Simulation summary

| Formula | Space group | Case | Method | Remark | ω_max(Γ) [cm⁻¹] | lab value |
|---|---|---|---|---|---|---|
| MoHfO4F2 | Pmmm | - | PET-OMAD-S (machine-learned potential) | without LO-TO splitting | 901 | - |
| InSc2N3 | Immm | on the lattice of YSc2N3 | PET-OMat-S (machine-learned potential) | without LO-TO splitting | 499 | - |
| Ti4O7Te | Pmm2 | - | MACE-MPA-0 (machine-learned potential) | without LO-TO splitting | 636 | - |
| InAg2Au2 | P3m1 | - | PET-OMat-S (machine-learned potential) | without LO-TO splitting | 154 | - |
| δ-niobium nitride | - | - | PBE | without LO-TO splitting | 375 | - |
| W3Nb3Co7 | R3m | - | PET-OMat-S (machine-learned potential) | without LO-TO splitting | 350 | - |
| marcasite-type ruthenium diantimonide | Pnnm | +1.5% equibiaxial strain in (100), other strain components zero | PBEsol | without LO-TO splitting | 235 | - |
| VZn3 | Pm-3m | -4.5% biaxial strain in the (001) plane | WC | without LO-TO splitting | 321 | - |
| Zn2Cd3S3Se2 | Cm | - | PET-MAD-S 1.6 (machine-learned potential) | without LO-TO splitting | 311 | - |
| zinc metastannate | R32 | - | MACE-MPA-0 (machine-learned potential) | without LO-TO splitting | 630 | - |
| hcp copper | P63/mmc | - | SevenNet-0 (machine-learned potential) | without LO-TO splitting | 237 | - |
| rock salt lithium chloride | - | +2% biaxial strain parallel to (001) | r2SCAN | doubtful; without LO-TO splitting | 223 | LiCl (Fm-3m): highest zone-centre phonon = 201 cm⁻¹ (film, far-infrared transmission) |
| B2 NiMn | Pm-3m | - | PBEsol | without LO-TO splitting | 256 | - |
| PbSi3C2Ge2 | Amm2 | - | MACE-MPA-0 (machine-learned potential) | doubtful: it relaxed to a cell whose proportions differ from the given one's by over 8%; without LO-TO splitting | 701 | - |
| MoSSe | - | sheet, +1.5% biaxial strain in its plane | PBEsol | without LO-TO splitting | 421 | - |
| Ba2CaTeO6 | Fm-3m | at 6 GPa | PBE | without LO-TO splitting | 748 | Ba2CaTeO6 (Fm-3m) at ambient pressure: highest zone-centre phonon = 748 cm⁻¹ (powder, Raman) |
| ordered HgS0.5Se0.5 | P3m1 | +2.4% biaxial strain parallel to (0001) | MACE-MPA-0 (machine-learned potential) | without LO-TO splitting | 213 | - |
| SnMg4SiO8 | C2/m | - | MACE-MPA-0 (machine-learned potential) | without LO-TO splitting | 660 | - |
| GaTl2ScSe4 | P2/m | - | PET-OMat-S (machine-learned potential) | without LO-TO splitting | 245 | - |
| Ga4TeSeS2 | P3m1 | +1% uniaxial strain parallel to [1-100] | PET-OMAD-S+D3(BJ) (machine-learned potential) | without LO-TO splitting | 334 | - |
| FeSi-type RuSi | P213 | - | r2SCAN | without LO-TO splitting | 447 | - |
| ordered Ga0.5Al0.5N | Pmc21 | - | PBEsol | without LO-TO splitting | 714 | - |
| diamond cubic Si | Fd-3m | - | r2SCAN+rVV10 | without LO-TO splitting | 520 | highest zone-centre phonon = 520 cm⁻¹ (diamond cubic, single crystal, micro-Raman) |
| InPb2NbO6 | P4/mmm | - | SevenNet-l3i5 (machine-learned potential) | without LO-TO splitting | 727 | - |
| tantalum diselenide | P63/mmc | - | optB88-vdW | without LO-TO splitting | 250 | - |
| ZnCdMg2O4 | P4/mmm | -1% biaxial strain parallel to (100) | MACE-MPA-0 (machine-learned potential) | without LO-TO splitting | 560 | - |
| NiTi7Si8 | Cm | - | SevenNet-l3i5 (machine-learned potential) | without LO-TO splitting | 466 | - |
| CrMoB4 | P-6m2 | - | PET-OMat-S (machine-learned potential) | without LO-TO splitting | 966 | - |
| TiHfSiGe | Pm | - | MACE-MPA-0 (machine-learned potential) | without LO-TO splitting | 363 | - |
| HfZrN2 | P4/mmm | - | r2SCAN | without LO-TO splitting | 514 | - |
| L12 Ru3Nb | Pm-3m | -0.8% biaxial strain parallel to (001) | PBE+D3(BJ) | without LO-TO splitting | 219 | - |
| CuBa2O2Br | R-3m | - | PBEsol | without LO-TO splitting | 646 | - |